Computed values

[PBE] Nb4AlTe8 [F-43m], (001) surface, 5.6 Å film: theoretical band gap = 0.0 eV
[SCAN] Al2Ga4P2As3Sb [Cm]: hole mass (harmonic mean over directions) = 0.213 m_e
[PBE0@PBE] hexagonal cesium cadmium tribromide, (10-10) facet, film thickness 6.6 Å: theoretical band gap = 5.1 eV; vs experiment: bulk CsCdBr3 (P63/mmc): optical gap = 4.1 eV (experimental value quoted from earlier work)
[optB86b-vdW] columbium (Nb) [No. 229], (001) facet, film thickness 6.6 Å: density of states within about 0.2 eV of the Fermi level = 1.803 states/eV per atom
[PBE] SiAl2 [No. 164], (10-10) facet, film thickness 22.2 Å: work function = 4.2 eV
[GFN1-xTB (tight binding)] W6Ta [No. 2]: volume = 17 Å³/atom
[PET-OMat-S (machine-learned potential)] hcp copper, (0001) facet, film thickness 6.3 Å: surface energy = 1.4 J/m2; vs experiment: Cu (fcc, Fm-3m): mean surface energy = 1.7 J/m²
[PBE+D3(BJ)] brucite MgH2O2, 2D sheet, 1L nanosheet: height between the outermost atoms = 4.021 Å, lattice constant a = 3.163 Å